First-principles data

* CeK2Te3O12 (R-3m, no. 166): r2SCAN meta-GGA energy of formation -1.7 eV/atom
* La2Ba3O6 (P-3m1, no. 164): r2SCAN meta-GGA energy of formation -3.1 eV/atom
* Fe6MnGe (Fm-3m, no. 225): r2SCAN meta-GGA energy of formation 0.0 eV/atom
* Ir7RuMg8F48 (R-3, no. 148): r2SCAN meta-GGA energy of formation -2.5 eV/atom
* Y4N3 (R-3m), no spin: r2SCAN+D4 energy of formation -1.7 eV/atom
* LiFeTiO4 (Imma): r2SCANh energy of formation -2.6 eV/atom
* Ni2SiO4 (Fd-3m, no. 227): r2SCAN+U energy of formation -2.0 eV/atom; vs lab value: formation enthalpy -1390 kJ/mol (powder, 298.15 K)
* Pb3(PO4)2 (C2/c): HSE06 hybrid DFT energy of formation -1.9 eV/atom; vs lab value: formation enthalpy -2594 kJ/mol (298.15 K)
* fluorite-type CoSi2 (Fm-3m): r2SCAN+rVV10 energy of formation -0.4 eV/atom; vs lab value: formation enthalpy -24.6 kcal/mol (298 K)
* MoGe (P2_13, no. 198): r2SCAN meta-GGA energy of formation -0.1 eV/atom
* Ta11Ca8SbO38 (P2, no. 3): r2SCANh energy of formation -3.1 eV/atom
* orthorhombic SiAs2 (Pbam, no. 55): r2SCAN+D4 energy of formation -0.1 eV/atom; vs lab value: formation enthalpy -11.1 kJ/mol (298 K, direct synthesis drop calorimetry)
* W4CuLa2RbO16 (P1, no. 1): HSEsol energy of formation -2.5 eV/atom
* Bi15Mg32CrO72 (P3): r2SCAN meta-GGA energy of formation -2.1 eV/atom
* Y3AlO (Pm-3m): r2SCAN meta-GGA energy of formation -1.5 eV/atom
* Nb13Ti3 (Pm-3m, no. 221): r2SCAN meta-GGA energy of formation 0.0 eV/atom
* Sc31GaO32(O2)16 (Cm): r2SCAN meta-GGA energy of formation -3.1 eV/atom
* TiCrTe4 (C2/m, no. 12): r2SCAN+rVV10 energy of formation -0.6 eV/atom
* Ta2S3 (P2_1/m, no. 11): r2SCAN+rVV10 energy of formation -1.2 eV/atom
* In2Sn5Bi2 (C2/m): r2SCAN+rVV10 energy of formation 0.1 eV/atom
* Na6HgBi5 (Cmmm): r2SCAN+rVV10 energy of formation -0.4 eV/atom
* Fe2Dy3B2N3 (I4/mmm, no. 139), no spin: r2SCAN meta-GGA energy of formation -1.2 eV/atom
* Rh3Ru (Pm-3m, no. 221): r2SCAN meta-GGA energy of formation 0.0 eV/atom
* high-temperature GeS2: r2SCAN+rVV10 energy of formation -0.4 eV/atom; vs lab value: formation enthalpy -125 kJ/mol (at 298 K, by fluorine bomb calorimetry)
* Ca2SrLi (P4mm, no. 99): r2SCAN meta-GGA energy of formation 0.0 eV/atom
* η-carbide Co3Mo3C: r2SCAN meta-GGA energy of formation 0.0 eV/atom
* PdCo2Te6 (P-31m, no. 162): r2SCAN+rVV10 energy of formation -0.2 eV/atom
* WNa3N3 (P2_1/c, no. 14), no spin: r2SCAN meta-GGA energy of formation -0.5 eV/atom; vs lab value: WNa3N3 (Cc): formation enthalpy -358.7 kJ/mol (high-temperature calorimetry)
* Ga5Cu12Dy2 (R-3m, no. 166): r2SCAN meta-GGA energy of formation -0.2 eV/atom
* Bi2Ba4O (I4mm, no. 107): HSE06 hybrid DFT energy of formation -1.6 eV/atom
* Ga3Cu2Nd3 (Cmcm, no. 63): r2SCAN meta-GGA energy of formation -0.5 eV/atom
* Ru2SrB2 (I4/mmm, no. 139): r2SCAN meta-GGA energy of formation -0.4 eV/atom